Simulation summary

According to PBEsol, InSc2O in R-3m has a volume of 16.3 Å^3/atom. At the HSE06 level, SnAlCuSe4 in I-4 shows a volume of 25.3 Å^3/atom. According to r2SCAN+rVV10, Sr4SeTe2S in Cmmm has a volume of 33.1 Å^3/atom. At the OFR2 level, Mg2Ni in C2/m shows a volume of 16.1 Å^3/atom. Experiment gives Mg2Ni (P6222) a volume of 17.25 Å³/atom (diffraction). According to LDA, RhMo2C in P63/mmc has a volume of 12.5 Å^3/atom. At the PET-MAD-S 1.6 (machine-learned potential) level, LiNO3 in R32 shows a volume of 10.1 Å^3/atom. At the GFN1-xTB (tight binding) level, BeAg2I4 in I-42m shows a volume of 35.3 Å^3/atom. At the r2SCAN-L level, Al2PtMo in P4/mmm (under biaxial strain of -1% in the (001) plane) shows a volume of 14.7 Å^3/atom. According to r2SCAN+D3(BJ), TiYBr6 in R3 has a volume of 31.0 Å^3/atom. At the PBEsol level, Au4La in I4/mmm shows a volume of 20.9 Å^3/atom. According to HISS, Sn3InN in Pm-3m has a volume of 21.8 Å^3/atom. According to PET-MAD-S 1.6+D3(BJ) (machine-learned potential), TeO3 in R-3c (under biaxial strain of -1% in the (0001) plane) has a volume of 11.3 Å^3/atom. In the lab, unstrained TeO3 (R-3c) shows a volume of 11.35 Å³/atom (diffraction). According to optB88-vdW, Ge3SSeTe in Cm has a volume of 25.6 Å^3/atom. At the HSE06 level, SnSrP in P4/nmm shows a volume of 28.5 Å^3/atom. At the HSE06 level, Cd8Pt3Cu in Pm-3m shows a volume of 21.7 Å^3/atom. According to PET-MAD-S 1.6 (machine-learned potential), V2LuYSe8 in I-4 has a volume of 24.6 Å^3/atom. According to r2SCAN, Pd8NbZr3 in C2/m has a volume of 16.8 Å^3/atom. At the TM level, ZnPbSSe in P3m1 shows a volume of 25.0 Å^3/atom. At the SevenNet-0 (machine-learned potential) level, TaAlBa2O6 in P4/mmm shows a volume of 13.2 Å^3/atom. According to r2SCAN+SOC, Ti3Si2 in P4/mbm has a volume of 15.1 Å^3/atom. At the PET-MAD-S 1.6 (machine-learned potential) level, AlNaSe2 in I-42d shows a volume of 26.2 Å^3/atom. Experimentally, AlNaSe2 (C2/c) has a volume of 24.88 Å³/atom (diffraction). At the HISS level, Cu3S2 in R32 shows a volume of 15.6 Å^3/atom. According to OFR2, ordered Sn0.25Ge0.125Si0.625 in P3m1 (under biaxial strain of -0.8% in the (0001) plane) has a volume of 23.3 Å^3/atom. According to PBEsol, AlLa3C in Pm-3m has a volume of 27.0 Å^3/atom.